crystal & space group & system & observed & theory & remark & result \\
\hline
Cs2SnCdI6 & P4/m & on the lattice of Cs2SnGeI6 & - & DFT (PBE) & - & mean nearest-neighbor separation 3.239 Å; mean Cd-site bond distance (CN = 6) 3.048 Å \\
hexagonal Hf3Ge3N8 & #174 & - & - & DFT (PBEsol) & - & calculated minimum direct band gap 1.583 eV \\
InGaAlAs3 & P3m1 & - & - & DFT-LDA & - & enthalpy of formation -0.32 eV/atom \\
rhombohedral NiF3 & R-3c & - & - & DFT (PBE) & - & V/N 11.3 A^3/atom \\
NaPb2O6I & Fm-3m & - & - & DFT (PBEsol) & - & calculated bandgap energy 2.56 eV \\
hexagonal CuS & #186 & - & - & DFT (PBEsol) & - & electronic density of states near the Fermi level (within about 0.2 eV) 0.745 states/eV per atom; average Fermi velocity 4.486 10⁵ m/s; Voigt–Reuss–Hill shear modulus 17.84 GPa; Young's modulus (Voigt–Reuss–Hill average) 50.32 GPa; stiffness matrix element C11 103.8 GPa; stiffness matrix element C12 80.60 GPa \\
hexagonal YScO3 & #194 & (0001) biaxial strain, ε = -1.5% & - & DFT (PBE) & - & effective mass of electrons 0.89 m_e \\
Hf3SnS8 & - & sheet & - & vdW-DF-C09 & - & enthalpy of formation -1.39 eV/atom \\
GaScAl2O6 & R3 & +1.6% biaxial strain in the (11-20) plane, other dimensions held & - & MACE-MPA-0 (machine-learned potential) & - & strain energy 6.707 meV atom⁻¹; mean in-plane stress σ∥ (positive = tensile) 6.584 GPa \\
cristobalite-type BPO4 & - & (001) biaxial strain, ε = -0.8% & - & mBJ & - & effective mass of electrons 0.68 m_e \\
tetragonal BaTiO3 & #99 & external pressure of 7.5 GPa & - & MS2 & doubtful & direction-averaged hole mass mh (harmonic mean) 1.143 m_e \\
LaAgTa2O7 & I-4m2 & -3% uniaxial strain along [110], other dimensions held & - & optB88-vdW & - & effective mass of electrons 0.51 m_e \\
rhombohedral CdCl2 & #166 & - & - & r2SCAN+rVV10 & - & Voigt–Reuss–Hill shear modulus 11.69 GPa; Young's modulus (Voigt–Reuss–Hill average) 30.14 GPa; stiffness matrix element C11 59.97 GPa; stiffness matrix element C12 23.21 GPa; stiffness matrix element C13 12.33 GPa \\
ZrCo2Sn & Fm-3m & on the lattice of TiCo2Sn & - & MACE-MPA-0 (machine-learned potential) & - & Voigt–Reuss–Hill shear modulus 89.11 GPa; Young's modulus (Voigt–Reuss–Hill average) 239.9 GPa; stiffness matrix element C11 318.0 GPa; stiffness matrix element C12 230.2 GPa; stiffness matrix element C44 142.6 GPa; Poisson's ratio νH in the Hill approximation 0.346 \\
monoclinic Ta4WTi2C7 & #8 & - & - & DFT-LDA & doubtful: it includes the strain energy of another functional's geometry & enthalpy of formation -0.73 eV/atom \\
Sc5AlN6 & C2/m & -1.5% biaxial strain in the (001) plane & - & DFT (PBEsol) & - & unit-cell edge length a 15.93 Å; b-axis lattice constant 3.072 Å; lattice parameter c 5.450 Å; density 4.413 g/cm3; mean nearest-neighbor separation 2.154 Å; minimum distance from N to its nearest neighbors 2.092 Å \\
hexagonal Mg2SbTe2 & #194 & - & - & DFT-LDA & - & V/N 27.4 A^3/atom \\
rhombohedral TiTa2Nb2N5 & #166 & - & - & PET-OMat-S (machine-learned potential) & - & lowest optical phonon frequency at Γ (imaginary shown as negative) 68.60 1/cm \\
trigonal Sc2Ge2Te5 & #164 & (0001) biaxial strain, ε = -3% & - & DFT-LDA & - & lowest optical phonon frequency at Γ (imaginary shown as negative) 39.79 1/cm \\
orthorhombic LiCr3O8 & #58 & - & - & DFT (PBEsol) & not the ground state & bulk elastic modulus 50 GPa \\
wüstite (FeO) & - & uniaxial [111] strain of +4.5% & unstrained FeO (rock-salt, cubic, Fm-3m): a = 4.332 Å (300 K, stoichiometric FeO); unstrained FeO (wüstite, Fm-3m): density 5.7 g/cm³ & DFT (PBEsol) & - & unit-cell edge length a 4.260 Å; density 6.187 g/cm3; mean nearest-neighbor separation 2.130 Å; minimum distance from Fe to its nearest neighbors 2.130 Å; longest Fe–X distance (X = first-shell neighbor) 2.130 Å; average transverse strain -1.906 % \\
Ga6AlP2As5 & Cm & -0.5% uniaxial strain along [100] & - & DFT (PBE) & - & V/N 22.8 A^3/atom \\
Cd3SSe2 & Immm & - & - & DFT-LDA & - & enthalpy of formation -0.49 eV/atom \\
M'-YTaO4 & - & (100) biaxial strain, ε = -1.5% & unstrained YTaO4 (P2/c): volume 12.22 Å³/atom (diffraction) & MACE-MPA-0 (machine-learned potential) & - & V/N 12.5 A^3/atom \\
monoclinic Mg3HgZn2O6 & #8 & - & - & MACE-MPA-0 (machine-learned potential) & without LO-TO splitting & ω_max(Γ) 572 1/cm \\
lithium niobite (LiNbO2) & - & (11-20) biaxial strain, ε = +1% & - & DFT (PBEsol) & - & static εr 15.2 \\
CuAu-I-type GaAs0.5Sb0.5 & - & - & - & optB88-vdW & - & V/N 27.3 A^3/atom \\
epsilon-InSe & - & - & band gap 1.31 eV (4 K, near-band-edge photoluminescence peak) & PBE+D3(BJ) & - & calculated minimum direct band gap 0.276 eV \\
rock-salt NbC & Fm-3m & - & zone-centre TO phonon 17 THz (zone-centre optical mode, TO and LO not distinguished) & DFT (PBEsol) & without LO-TO splitting & ω_max(Γ) 542 1/cm \\
SbPbS2 & P63/mmc & - & - & AM05 & - & V/N 27.6 A^3/atom \\
orthorhombic MgSiO3 & #44 & - & MgSiO3 (enstatite, Pbca): band gap 8.8 eV (300 K, normal-incidence specular reflectance) & HSE06 hybrid DFT & - & calculated minimum direct band gap 6.613 eV \\
cubic InAg3 & #225 & - & - & DFT (PBEsol) & - & electronic density of states near the Fermi level (within about 0.2 eV) 0.264 states/eV per atom; stiffness matrix element C11 101.2 GPa; stiffness matrix element C12 104.1 GPa; stiffness matrix element C44 58.82 GPa \\